When Y₅Ir₂O₁₂ (C2/m) is calculated with r2SCAN+rVV10, the V/N is 13.1 Å^3/atom. We ran DFT (r2SCAN) on MgTi₄N₅ (Immm) and found that its V/N is 9.5 Å^3/atom. When Sr₂Rh₃Ge₅ (Ibam) is calculated with DFT (r2SCAN), the V/N is 18.9 Å^3/atom. When Ba2Ga (Pnma) is calculated with vdW-DF3-opt2, the V/N is 43.8 Å^3/atom. We ran DFT (r2SCAN) on AgCu₇Sb₈F₄₈ (Fm3̄m) and found that its V/N is 16.9 Å^3/atom. When hexagonal perovskite Ba₅Nb₄O₁₅ is calculated with r2SCAN+rVV10, the V/N is 14.2 Å^3/atom. Measurements on it find a volume of 14.28 Å³/atom (298 K, diffraction). We ran r2SCAN+rVV10 on Sr₄LaO(BO₃)₃ (Cm) and found that its V/N is 14.4 Å^3/atom. We ran r2SCAN+rVV10 on ZrWO₄ (P2/c) and found that its V/N is 11.9 Å^3/atom. We ran DFT (r2SCAN) on AgI (F4̄3m) and found that its V/N is 35.5 Å^3/atom. When it is measured, the volume is 34.31 Å³/atom (diffraction). We ran DFT (r2SCAN) on Au₂ZnAl (Fm3̄m) and found that its V/N is 15.8 Å^3/atom. When ZrZn3 (Pm-3m) (no spin) is calculated with DFT (r2SCAN), the V/N is 16.4 Å^3/atom. We ran r2SCAN+rVV10 on monoclinic Y₄Al₂O₉ and found that its V/N is 13.5 Å^3/atom. As measured, it has a volume of 13.60 Å³/atom (293 K, diffraction). We ran r2SCAN+U+rVV10 on NiPt₃O₆ (Cmmm) and found that its V/N is 11.1 Å^3/atom. We ran r2SCAN+rVV10 on BaSbBr (P2₁/m) and found that its V/N is 33.8 Å^3/atom. When CdClF (R3̄m) is calculated with r2SCAN+rVV10, the V/N is 18.7 Å^3/atom. When Zr₄Co₂N (Fd3̄m) is calculated with DFT (r2SCAN), the V/N is 16.1 Å^3/atom. We ran DFT (r2SCAN) on Ca₇InNb₈F₄₈ (P1̄) and found that its V/N is 18.2 Å^3/atom. We ran r2SCAN+rVV10 on Cu₁₆Cd₈Sn₇SiTe₃₂ (I4̄2m) and found that its V/N is 29.5 Å^3/atom. We ran DFT (r2SCAN) on V₆AuAl (Pm3̄) and found that its V/N is 14.3 Å^3/atom. We ran DFT (r2SCAN) on Sc₄Pd₂In₅ (P2/m) and found that its V/N is 21.3 Å^3/atom. When K₂Pb₂Te₃ (I2₁3) is calculated with r2SCAN+rVV10, the V/N is 35.4 Å^3/atom. When fcc Ir (Fm-3m) (no spin) is calculated with r2SCAN+rVV10, the V/N is 14.1 Å^3/atom. Experimentally, Ir (Fm-3m) has a volume of 14.15 Å³/atom (diffraction). We ran DFT (r2SCAN) on Lu₂GeO₅ (C2/c) and found that its V/N is 13.5 Å^3/atom. When BaBi₃ (C2/m) is calculated with DFT (r2SCAN), the V/N is 38.4 Å^3/atom. We ran DFT (r2SCAN) on Li₂Sr₂HfSe₅ (C2/m) and found that its V/N is 24.5 Å^3/atom. When LaIn3S6 (P21/m) is calculated with r2SCAN+rVV10, the V/N is 22.3 Å^3/atom. When LiTaO₂ (P6₃/mmc) is calculated with hybrid DFT (HSE06), the V/N is 9.4 Å^3/atom. We ran DFT (r2SCAN) on BiInTeO₆ (P3̄1c) and found that its V/N is 13.8 Å^3/atom. We ran DFT (r2SCAN) on Lu6Co2In (Immm) and found that its V/N is 23.2 Å^3/atom. We ran DFT (r2SCAN) on W₁₅Rh₄₈Cu (Fmm2) and found that its V/N is 14.0 Å^3/atom. We ran DFT (r2SCAN) on CdZnSi₂P₄ (I4̄) and found that its V/N is 20.1 Å^3/atom. When monoclinic Gd₂O₃ (C2/m) is calculated with r2SCAN+rVV10, the V/N is 14.3 Å^3/atom. In experiments on Gd2O3 (Ia-3), the volume is 15.70 Å³/atom (diffraction).